Computed values

Crystal & Symmetry & Case & Method & Remark & Result & experiment \\
\hline
TiPd5Cu2 & No. 139 & - & PET-MAD-S 1.6 (machine-learned potential) & without LO-TO splitting & highest zone-center phonon 222 cm⁻¹ & - \\
Ba2Pt2In & C2/c & (010) surface, 12.4 Å film & r²SCAN+SOC & doubtful: it includes the strain energy of another functional's geometry & surface energy 0.83 J/m² & - \\
CsAgO & I4/mmm & - & HSE06 & - & volume 27.8 Å³ per atom & volume 26.96 Å³/atom (diffraction) \\
MoNi14Ge & P4/mmm & - & PBEsol & - & lattice constant a 4.982 Å; lattice constant c 6.954 Å & - \\